DFT results

CCaO₃ in P321, trigonal; MACE-MPA-0 (machine-learned potential); volume 12.7 A^3/atom [experiment: CCaO3 (R-3c): volume 12.27 Å³/atom (diffraction)]
low cristobalite (O₂Si), uniaxial [110] strain of -1%; non-SCC DFTB (tight binding); volume 13.4 A^3/atom [experiment: unstrained O2Si (P41212): volume 14.11 Å³/atom (10 K, diffraction)]
Bi2Te3 in R-3m; PET-OMAD-S+D3(BJ) (machine-learned potential); volume 31.5 A^3/atom [experiment: volume 33.95 Å³/atom (diffraction)]
GaAlN2 in Cm; GGA-PBEsol; volume 10.9 A^3/atom
Cu₃PSb in P-6m2, hexagonal, P = 15 GPa; revPBE+D3(BJ); volume 15.8 A^3/atom
Al₂BiO₆Sc in R3, rhombohedral; GGA-PBEsol; volume 10.3 A^3/atom
Sn2GeSi5 in Cm, +2.4% uniaxial strain along [001]; PET-OMat-S (machine-learned potential); volume 24.5 A^3/atom
InO₇ScSi₂ in C2/m, monoclinic; MACE-MPA-0 (machine-learned potential); volume 12.2 A^3/atom